GFN1-xTB (tight binding) gives Pb5Se4Te (R-3m, #166) (P = 8 GPa) a volume of 24.9 Å³ per atom.

DFT-LDA predicts that BiTeH (P-1, #2) has a volume of 27.2 Å³ per atom.

HSE predicts that zirconium germanate (Cmmm, #65) (P = 2 GPa) has a volume of 11.0 Å³ per atom. As measured, ZrGeO4 (I41/a) at ambient pressure has a volume of 10.41 Å³/atom (diffraction).

DFT-LDA predicts that InAl3Sb2P2 (P3m1, #156) has a volume of 25.4 Å³ per atom.

MS0 gives PdAu2Zn2 (R-3m) (at 6 GPa) a volume of 14.5 Å³ per atom.

GGA-PBEsol predicts that Ti3Fe2Ni (P4/mmm) has a volume of 12.6 Å³ per atom.

r²SCAN gives Sc2InN3 (Immm, #71) (+2% [100] uniaxial strain) a volume of 12.0 Å³ per atom.

N12 predicts that Co2NiCu3Sn6 (R-3, #148) (P = 4 GPa) has a volume of 16.7 Å³ per atom.

GGA-PBEsol gives YMoPb (P4/nmm) a volume of 22.5 Å³ per atom.

r²SCAN gives In2Al2As3Sb (Pmm2, #25) a volume of 27.1 Å³ per atom.

r²SCAN gives BaCaMgTe3 (Cmcm, #63) a volume of 35.0 Å³ per atom.

r²SCAN predicts that La2Ga2O2Se3S (Pmc2_1, #26) has a volume of 20.0 Å³ per atom.

r²SCAN gives Li2HgSnTe4 (I-42m, #121) a volume of 33.0 Å³ per atom.

r2SCAN+D3(BJ)-ATM predicts that CeSnO4 (P4/mmm, #123) has a volume of 12.2 Å³ per atom.

optB88-vdW gives SnHgSeTe (P-6m2, #187) a volume of 38.6 Å³ per atom.

GGA-PBEsol gives ZrWMo2Si8 (P4/mmm, #123) a volume of 14.0 Å³ per atom.

OFR2 gives Mg6AgGa (I4/mmm, #139) a volume of 19.9 Å³ per atom.

HSE gives RbK2ReO4 (I-4, #82) ((001)-plane biaxial strain: -0.8%) a volume of 19.8 Å³ per atom.

r2SCAN+D3(BJ)-ATM gives Mg2CdTe3 (Cmc2_1, #36) a volume of 33.8 Å³ per atom.

PET-OMat-S (machine-learned potential) gives La2IrAg (P21/m) a volume of 27.2 Å³ per atom.

PET-MAD-S 1.6 (machine-learned potential) predicts that Ti2Rh (I4/mmm, #139) has a volume of 15.2 Å³ per atom.

GGA-PBEsol gives Pt3Au2 (P-3m1, #164) a volume of 15.8 Å³ per atom.

GGA-PBEsol predicts that δ′-niobium mononitride (P6_3/mmc, #194) has a volume of 10.4 Å³ per atom. In experiments on it, the volume is 10.55 Å³/atom (diffraction).

MACE-MPA-0 (machine-learned potential) gives TiAlO3 (R-3, #148) a volume of 9.7 Å³ per atom.